* BaMn$_2$O$_8$ [P$\bar{3}$m1, #164]: rVV10 theoretical band gap 1.45 eV
* In$_3$AlSb$_4$ [Amm2, #38]: r²SCAN theoretical band gap 0.43 eV
* SrAl6 [P4/mmm], on the lattice of SrGa6: PBEsol theoretical band gap 0.00 eV
* Ga$_2$Se$_2$Te [I4$_1$md, #109], (001) biaxial strain, ε = +0.75%: r2SCANh theoretical band gap 2.69 eV
* TaNbRu$_2$Co$_4$ [Pmm2, #25]: r²SCAN theoretical band gap 0.00 eV
* MnFe5Pt2 [I4/mmm], on the lattice of MnFe5Co2: PBEsol theoretical band gap 0.00 eV
* NiTa$_2$Cl$_{12}$ [P$\bar{1}$, #2]: B1WC theoretical band gap 3.12 eV
* Ca$_3$Cu$_2$Cd$_2$P$_4$ [P$\bar{3}$m1, #164]: GW (G₀W₀@r2SCAN) theoretical band gap 0.99 eV
* BaYMn$_2$O$_6$ [P4/mmm, #123]: HSE06 theoretical band gap 0.00 eV
* MnFe$_2$Co$_4$Pt$_2$ [P3m1, #156], (0001) biaxial strain, ε = +1%: HISS theoretical band gap 0.00 eV
* Pb$_4$GeSi$_7$ [P3m1, #156], external pressure of 2 GPa: WC theoretical band gap 0.00 eV
* Rb$_3$Cs$_3$Cd$_6$AsP$_5$ [P31m, #157]: vdW-DF3-opt2 (remark: doubtful: the gap is so narrow that the bands may be crossed or inverted) theoretical band gap 0.04 eV
* W$_2$VSnS$_8$ [Imm2, #44]: r2SCAN+D3(BJ) theoretical band gap 0.00 eV
* Ni$_4$Cu$_3$Zn [I4/mmm, #139], (100) biaxial strain, ε = -0.8%: r²SCAN theoretical band gap 0.00 eV
* Li$_2$PtAl [F$\bar{4}$3m, #216]: AM05 theoretical band gap 0.00 eV
* D022 VAl$_3$ [I4/mmm, #139], (110) biaxial strain, ε = +1%: HSEsol theoretical band gap 0.00 eV
* W$_4$Cr$_9$ [R$\bar{3}$m, #166]: r²SCAN theoretical band gap 0.00 eV
* TaWMo$_2$Co$_{12}$ [P$\bar{6}$m2, #187], (0001) biaxial strain, ε = +2%: r²SCAN theoretical band gap 0.00 eV
* Zn$_2$SnAs$_3$ [Cm, #8]: r²SCAN theoretical band gap 0.00 eV
* Mg$_2$Al$_2$CdS$_6$ [C2/m, #12]: HSE06 theoretical band gap 2.79 eV
* Ba2In2O5 [Ima2], +2% uniaxial strain along [010]: LDA theoretical band gap 0.84 eV [measured: Ba2In2O5 (Ima2): optical gap 2.94 eV (at an unstated temperature, by diffuse reflectance spectroscopy, on a polycrystal)]
* LiMgPdSn [P4222]: rev-vdW-DF2 theoretical band gap 0.00 eV
* In$_2$Al$_4$AsPSb$_4$ [Cm, #8]: HSE06 theoretical band gap 0.34 eV
* Rb$_2$MgPo$_2$ [Ibam, #72]: HSE06 theoretical band gap 2.15 eV